DFT results

When Y2NiSnSe6 in #11 is calculated with r2SCAN+rVV10, the volume is 22.6 Å³ per atom.
When TlZr3F13 in #164 is calculated with r2SCAN+rVV10, the volume is 14.3 Å³ per atom.
When SrTiF6 in #148 is calculated with r2SCAN, the volume is 17.0 Å³ per atom.
We ran r2SCAN+rVV10 on PtMoO5 in #63 and found that its volume is 12.0 Å³ per atom.
When Mg2InC in #123 is calculated with r2SCAN, the volume is 20.1 Å³ per atom.
We ran r2SCAN+rVV10 on SnSe3 in P2 and found that its volume is 27.4 Å³ per atom.
We ran r2SCAN on Sr3Al2As4 in C2/c and found that its volume is 27.0 Å³ per atom.
We ran r2SCAN on Rh2As in #129 and found that its volume is 14.8 Å³ per atom.
When TiGe3N5 in #160 is calculated with r2SCAN, the volume is 11.0 Å³ per atom.
When CuZnP in #216 (no spin) is calculated with r2SCAN+rVV10, the volume is 14.7 Å³ per atom.
We ran r2SCAN on Mn2VS4 in #2 and found that its volume is 17.7 Å³ per atom.
We ran HSE06 on B3P3N8 in #9 (no spin) and found that its volume is 8.2 Å³ per atom.
We ran r2SCAN+rVV10 on BaGeO2(SO4) in #2 and found that its volume is 14.4 Å³ per atom.
We ran r2SCAN+rVV10 on RhSiSb in P21 and found that its volume is 19.3 Å³ per atom.
When YMnC2 in #38 is calculated with r2SCAN, the volume is 12.8 Å³ per atom.
We ran r2SCAN+rVV10 on NbAl2C3 in #166 and found that its volume is 11.3 Å³ per atom.
We ran r2SCAN+rVV10 on Ti2Ni3As4 in P-6m2 and found that its volume is 14.9 Å³ per atom.
We ran r2SCAN+rVV10 on Sr2YBiSe5 in #62 and found that its volume is 29.1 Å³ per atom.
When Sc6Ni8Ru8Si7 in #225 is calculated with r2SCAN, the volume is 13.7 Å³ per atom.
We ran r2SCAN+rVV10 on Pt2Sn in #139 and found that its volume is 19.1 Å³ per atom.
We ran r2SCAN+U on Zn4Fe19O32 in #8 and found that its volume is 10.9 Å³ per atom.
We ran r2SCAN+U on Sr2CrF6 in #127 and found that its volume is 17.0 Å³ per atom.
We ran r2SCAN on Mn4WN5 in #82 and found that its volume is 12.1 Å³ per atom.
We ran r2SCAN on CuAl in #62 and found that its volume is 13.3 Å³ per atom. Experimentally, CuAl (C2/m) has a volume of 14.03 Å³/atom (diffraction).
We ran r2SCAN on Y9Sb7O24 in R3m and found that its volume is 15.5 Å³ per atom.
When BaLa3As3S in Cmcm is calculated with r2SCAN, the volume is 30.5 Å³ per atom.
We ran r2SCAN on Co2IrSn in #156 and found that its volume is 15.2 Å³ per atom.
We ran r2SCAN on BaV3NS4 in #59 (no spin) and found that its volume is 17.8 Å³ per atom.
When MnBe4Al in #216 is calculated with r2SCAN, the volume is 9.6 Å³ per atom.
We ran r2SCAN on W6B in #69 and found that its volume is 14.6 Å³ per atom.
When Be3In2O4 in Cmm2 is calculated with r2SCAN, the volume is 11.6 Å³ per atom.
We ran r2SCAN+U on Na9Tl3NiCo7W6O32 in #1 and found that its volume is 14.2 Å³ per atom.